With Boltzmann equation in r²SCAN, we obtain for HfSiO<sub>4</sub> in I4<sub>1</sub>/amd a share of the lattice thermal conductivity that is tunnelling between modes at 300 K by the Boltzmann equation in r2SCAN of 1.60 %, a ratio of the best direction's lattice thermal conductivity to the worst's at 300 K by the Boltzmann equation in r2SCAN of 1.15, a lattice thermal conductivity in its worst direction at 300 K by the Boltzmann equation in r2SCAN of 19.34 W/(m K), a mean width of the phonons, as a share of their frequency, at 300 K by the Boltzmann equation in r2SCAN of 1.00 % and a mean lattice thermal conductivity in r2SCAN at 300 K of 20.31 W/(m K). In experiments on it, the thermal conductivity is 13.3 W/(m K) (polycrystal, 97.6% dense, 303 K, laser flash and hot disk).

Calculations on Na<sub>2</sub>InTiP<sub>3</sub>O<sub>12</sub> in Cc with Boltzmann equation in r²SCAN yield a share of the lattice thermal conductivity that is tunnelling between modes at 300 K by the Boltzmann equation in r2SCAN of 65.19 %, a mean width of the phonons, as a share of their frequency, in r2SCAN at 300 K of 7.4 % and a mean lattice thermal conductivity at 300 K by the Boltzmann equation in r2SCAN of 1.11 W/(m K).

With Boltzmann equation in r²SCAN+rVV10, we obtain for tetragonal Ag2BeSiTe4 in I-4 a share of the lattice thermal conductivity that is tunnelling between modes at 300 K by the Boltzmann equation in r2SCAN of 6.00 %, a ratio of the best direction's lattice thermal conductivity to the worst's at 300 K by the Boltzmann equation in r2SCAN of 1.21, a lattice thermal conductivity in its worst direction at 300 K by the Boltzmann equation in r2SCAN of 1.32 W/(m K), a mean width of the phonons, as a share of their frequency, at 300 K by the Boltzmann equation in r2SCAN of 2.70 %, a mean lattice thermal conductivity at 300 K by the Boltzmann equation in r2SCAN of 1.50 W/(m K) and a mean lattice thermal conductivity in r2SCAN with dispersion forces at 300 K in grains of 20 nm of 0.662 W/(m K).

With Boltzmann equation in r²SCAN+rVV10, we obtain for BiGa<sub>2</sub>As in I-42d a share of the lattice thermal conductivity that is tunnelling between modes at 300 K by the Boltzmann equation in r2SCAN of 0.97 % and a mean width of the phonons, as a share of their frequency, at 300 K by the Boltzmann equation in r2SCAN of 0.92 %.

Calculations on ZnSb<sub>2</sub>O<sub>4</sub> in P4<sub>2</sub>/mbc with Boltzmann equation in r²SCAN yield a share of the lattice thermal conductivity that is tunnelling between modes at 300 K by the Boltzmann equation in r2SCAN of 17.92 %, a ratio of the best direction's lattice thermal conductivity to the worst's at 300 K by the Boltzmann equation in r2SCAN of 1.80, a lattice thermal conductivity in its worst direction at 300 K by the Boltzmann equation in r2SCAN of 1.63 W/(m K), a mean width of the phonons, as a share of their frequency, at 300 K by the Boltzmann equation in r2SCAN of 3.26 % and a mean lattice thermal conductivity at 300 K by the Boltzmann equation in r2SCAN of 2.06 W/(m K).

Calculations on ordered BeSiSb<sub>1.5</sub>P<sub>0.5</sub> in C2 with Boltzmann equation in r²SCAN yield a share of the lattice thermal conductivity that is tunnelling between modes at 300 K by the Boltzmann equation in r2SCAN of 0.05 %, a ratio of the best direction's lattice thermal conductivity to the worst's at 300 K by the Boltzmann equation in r2SCAN of 1.16, a lattice thermal conductivity in its worst direction at 300 K by the Boltzmann equation in r2SCAN of 49.08 W/(m K), a mean width of the phonons, as a share of their frequency, in r2SCAN at 300 K of 0.3 % and a mean lattice thermal conductivity at 300 K by the Boltzmann equation in r2SCAN of 52.93 W/(m K).

Calculations on AlCdCuS<sub>3</sub> in Cm with Boltzmann equation in r²SCAN yield a share of the lattice thermal conductivity that is tunnelling between modes at 300 K by the Boltzmann equation in r2SCAN of 1.63 %, a ratio of the best direction's lattice thermal conductivity to the worst's at 300 K by the Boltzmann equation in r2SCAN of 1.42, a lattice thermal conductivity in its worst direction at 300 K by the Boltzmann equation in r2SCAN of 4.84 W/(m K), a mean width of the phonons, as a share of their frequency, at 300 K by the Boltzmann equation in r2SCAN of 3.09 % and a mean lattice thermal conductivity in r2SCAN at 300 K of 5.7 W/(m K).

Calculations on CoAsS in Pca21 with Boltzmann equation in r²SCAN yield a share of the lattice thermal conductivity that is tunnelling between modes at 300 K by the Boltzmann equation in r2SCAN of 0.37 %, a ratio of the best direction's lattice thermal conductivity to the worst's at 300 K by the Boltzmann equation in r2SCAN of 1.21, a lattice thermal conductivity in its worst direction at 300 K by the Boltzmann equation in r2SCAN of 26.54 W/(m K), a mean width of the phonons, as a share of their frequency, at 300 K by the Boltzmann equation in r2SCAN of 0.23 % and a mean lattice thermal conductivity in r2SCAN at 300 K of 29.38 W/(m K).

Calculations on Mg2HgZnS4 in I-42m with Boltzmann equation in r²SCAN+rVV10 yield a share of the lattice thermal conductivity that is tunnelling between modes at 300 K by the Boltzmann equation in r2SCAN of 4.15 %, a ratio of the best direction's lattice thermal conductivity to the worst's at 300 K by the Boltzmann equation in r2SCAN of 1.44, a lattice thermal conductivity in its worst direction at 300 K by the Boltzmann equation in r2SCAN of 2.80 W/(m K), a mean width of the phonons, as a share of their frequency, at 300 K by the Boltzmann equation in r2SCAN of 2.00 %, a mean lattice thermal conductivity at 300 K by the Boltzmann equation in r2SCAN of 3.62 W/(m K) and a mean lattice thermal conductivity in r2SCAN with dispersion forces at 300 K in grains of 50 nm of 2 W/(m K).

Calculations on ordered MgTe<sub>0.75</sub>S<sub>0.25</sub> in Pmm2 with Boltzmann equation in r²SCAN+rVV10 yield a share of the lattice thermal conductivity that is tunnelling between modes at 300 K by the Boltzmann equation in r2SCAN of 0.94 %, a ratio of the best direction's lattice thermal conductivity to the worst's at 300 K by the Boltzmann equation in r2SCAN of 1.37, a lattice thermal conductivity in r2SCAN with dispersion forces at 300 K in the worst direction of 7.00 W/(m K), a mean width of the phonons, as a share of their frequency, at 300 K by the Boltzmann equation in r2SCAN of 0.87 % and a mean lattice thermal conductivity at 300 K by the Boltzmann equation in r2SCAN of 7.91 W/(m K).

With Boltzmann equation in r²SCAN+rVV10, we obtain for PbTeO<sub>3</sub> in P4<sub>1</sub> a share of the lattice thermal conductivity that is tunnelling between modes at 300 K by the Boltzmann equation in r2SCAN of 29.31 %, a ratio of the best direction's lattice thermal conductivity to the worst's at 300 K by the Boltzmann equation in r2SCAN of 1.03, a lattice thermal conductivity in its worst direction at 300 K by the Boltzmann equation in r2SCAN of 0.97 W/(m K), a mean width of the phonons, as a share of their frequency, at 300 K by the Boltzmann equation in r2SCAN of 5.40 % and a mean lattice thermal conductivity at 300 K by the Boltzmann equation in r2SCAN of 0.99 W/(m K).

With Boltzmann equation in r²SCAN, we obtain for VTiCrTe<sub>4</sub> in Cm a share of the lattice thermal conductivity that is tunnelling between modes at 300 K by the Boltzmann equation in r2SCAN of 6.06 % and a mean width of the phonons, as a share of their frequency, at 300 K by the Boltzmann equation in r2SCAN of 2.19 %.

Calculations on InYBa<sub>2</sub>Se<sub>5</sub> in Cmc2<sub>1</sub> with Boltzmann equation in r²SCAN yield a share of the lattice thermal conductivity that is tunnelling between modes at 300 K by the Boltzmann equation in r2SCAN of 8.91 %, a ratio of the lattice thermal conductivity in r2SCAN at 300 K in the best direction to that in the worst of 3.09, a lattice thermal conductivity in r2SCAN at 300 K in the worst direction of 0.84 W/(m K), a mean width of the phonons, as a share of their frequency, in r2SCAN at 300 K of 1.6 % and a mean lattice thermal conductivity at 300 K by the Boltzmann equation in r2SCAN of 1.52 W/(m K).

With Boltzmann equation in r²SCAN, we obtain for sulvanite Cu3NbTe4 in P-43m a share of the lattice thermal conductivity that is tunnelling between modes at 300 K by the Boltzmann equation in r2SCAN of 0.98 %, a ratio of the best direction's lattice thermal conductivity to the worst's at 300 K by the Boltzmann equation in r2SCAN of 1.00, a lattice thermal conductivity in its worst direction at 300 K by the Boltzmann equation in r2SCAN of 5.01 W/(m K), a mean width of the phonons, as a share of their frequency, at 300 K by the Boltzmann equation in r2SCAN of 1.08 % and a mean lattice thermal conductivity at 300 K by the Boltzmann equation in r2SCAN of 5.01 W/(m K).

Calculations on Al<sub>2</sub>Ge<sub>4</sub>O<sub>11</sub> in P-1 with Boltzmann equation in r²SCAN+rVV10 yield a share of the lattice thermal conductivity that is tunnelling between modes at 300 K by the Boltzmann equation in r2SCAN of 15.00 %, a ratio of the best direction's lattice thermal conductivity to the worst's at 300 K by the Boltzmann equation in r2SCAN of 1.98, a lattice thermal conductivity in its worst direction at 300 K by the Boltzmann equation in r2SCAN of 3.37 W/(m K), a mean width of the phonons, as a share of their frequency, at 300 K by the Boltzmann equation in r2SCAN of 3.90 % and a mean lattice thermal conductivity in r2SCAN with dispersion forces at 300 K of 5 W/(m K).

Calculations on SnCdSbP in Cc with Boltzmann equation in r²SCAN+rVV10 yield a share of the lattice thermal conductivity that is tunnelling between modes at 300 K by the Boltzmann equation in r2SCAN of 0.78 %, a ratio of the best direction's lattice thermal conductivity to the worst's at 300 K by the Boltzmann equation in r2SCAN of 1.14, a lattice thermal conductivity in its worst direction at 300 K by the Boltzmann equation in r2SCAN of 5.86 W/(m K), a mean width of the phonons, as a share of their frequency, at 300 K by the Boltzmann equation in r2SCAN of 1.10 % and a mean lattice thermal conductivity at 300 K by the Boltzmann equation in r2SCAN of 6.18 W/(m K).